First-principles data

When LiCaP (lithium calcium phosphide) [Pnma] is calculated with r²SCAN, the magnetic moment is 0.00 μB/atom. When intermetallic CrNi2Ir [I4/mmm] is calculated with r²SCAN, the density is 12.53 g/cm³, the energy above competing phases is 90 meV/atom, the cohesive energy is 5.01 eV/atom and the states at Fermi level is 1.00 per eV per atom. When Fe2GeO5 [P2/m] is calculated with HSE, the formation energy is -1.65 eV/atom. We ran r²SCAN on CsRaAs (cesium radium arsenide) [F-43m] and found that its shear modulus is 7 GPa and its Young's modulus is 18 GPa. We ran r2SCAN+rVV10 on Al3CO2 [Imm2] and found that its magnetic moment is 0.00 μB/atom. We ran r²SCAN on the (131) surface of La2Co3NiB4 [C222] (no spin) and found that its surface energy is 1.89 J/m2. We ran r2SCAN+U on TiV2O6 (titanium vanadium oxide) [Pnnm] and found that its density is 4.51 g/cm³ and its energy above competing phases is 12 meV/atom. When the (01-15) surface of intermetallic LiCoNi4Ga2 [R-3m] is calculated with GGA-PBEsol, the work function is 4.20 eV. When Bi2NiTcO6 (bismuth nickel technetium oxide) [R3] is calculated with r2SCAN+rVV10, by a search for non-collinear orders, the net moment with spins free to turn is 1.00 μB per formula unit. We ran r2SCAN+U on Y2AgNiO5 [C2/m] and found that its formation energy is -2.41 eV/atom. We ran PBEsol+DMFT at 600 K on VB2O4 [P21] (double counting: following, bands: pbesol, kelvin: 600) and found that its magnetic ions' share of the states at the poorer edge of the gap by DMFT, taken as 0 if there is no gap or a wide band sets it is 90 %. We ran the RPA on a reaction (on r2SCAN's orbitals, with some energies from r2SCAN+U) on FePO4 [I-4] (reaction: cathode_Li) (remark: from its rivals) and found that its mean voltage with Li down to 1.5 V by the RPA is 2.81 V. We ran r²SCAN on the (100) surface of LuBi2Pa3O12 [C2/m] and found that its ionization potential is 6.52 eV. When Rb2KZrSeClF4 [I4mm] is calculated with r²SCAN, the shear modulus is 10 GPa and the Young's modulus is 26 GPa. When Ta4Ge [R-3m] is calculated with r²SCAN, the magnetic moment is 0.00 μB/atom. When CeNb2Sb4 (cerium niobium antimonide) [P2_1/m] is calculated with r2SCAN+rVV10, the density is 7.69 g/cm³, the energy above competing phases is 131 meV/atom, the cohesive energy is 4.66 eV/atom and the states at Fermi level is 0.61 per eV per atom. When CuTiSbS4 [Imma] is calculated with r2SCAN+rVV10, the density is 4.35 g/cm³, the energy above competing phases is 22 meV/atom, the cohesive energy is 4.28 eV/atom and the states at Fermi level is 0.14 per eV per atom. When Sc3Sn4B (scandium tin boride) [P-1] is calculated with r²SCAN, the formation energy is -0.49 eV/atom. When Ba2GaSe3 (barium gallium selenide) [P2_1] is calculated with r2SCAN+rVV10, the calculated least direct gap is 2.30 eV. When NbV2In [Fm-3m] is calculated with GGA-PBEsol, the magnetic moment is 0.00 μB/atom. We ran r²SCAN on SrInRuO5 (strontium indium ruthenium oxide) [Fmmm] and found that its largest atomic moment is 0.43 μB, its magnetisation is 0.00 T and its lead of parallel spins over the best other order is -5 meV per magnetic atom. When Ta5Ga2P [I4/mcm] is calculated with r²SCAN, the formation energy is -0.45 eV/atom. When La3O5 (lanthanum oxide) [P6_3/mcm] is calculated with r²SCAN, the largest atomic moment is 0.42 μB, the magnetisation is 0.00 T and the lead of parallel spins over the best other order is -18 meV per magnetic atom. We ran PBEsol+DMFT at 600 K on FeTi3N2 [P63/mmc] (double counting: following, bands: pbesol, kelvin: 600) and found that its magnetic ions' share of the states at the poorer edge of the gap by DMFT, taken as 0 if there is no gap or a wide band sets it is 0.00 %. Experiment gives CaC2 (CaC2-I, tetragonal, I4/mmm) a bulk modulus of 62 GPa (powder, in situ high-pressure XRD). When CaC2 (calcium carbide) [P-1] is calculated with r²SCAN, the bulk modulus is 75 GPa. When InOsO4 [Pnc2] is calculated with r²SCAN (remark: not an altermagnet), the spin polarisation of a current along its best direction is 0.00 %, the largest altermagnetic splitting is 0.00 eV and the mean altermagnetic splitting is 0.000 eV. We ran r2SCAN+rVV10 on NiCu2GaP4 (nickel copper gallium phosphide) [Pmn2_1] and found that its formation energy is -0.14 eV/atom. We ran r2SCAN+rVV10 on Sn4PoSe3 [Pm-3m] and found that its magnetic moment is 0.00 μB/atom. We ran r2SCAN+rVV10 on Fe2NbSb [Pmn21] (no spin) and found that its formation energy is 0.38 eV/atom. When Cu3Ga2P4 [Amm2] is calculated with r2SCAN+rVV10, the magnetic moment is 0.00 μB/atom. When AgBr (Fm-3m) is measured, the ionisation energy is 6 eV (photoemission threshold). We ran r²SCAN on the (1 0 0) surface of rock-salt AgBr and found that its ionization potential is 5.65 eV. When the (1 1 1) surface of melilite-type Y2Be2SiO7 is calculated with r²SCAN (remark: may be polar), the surface energy is 1.64 J/m2.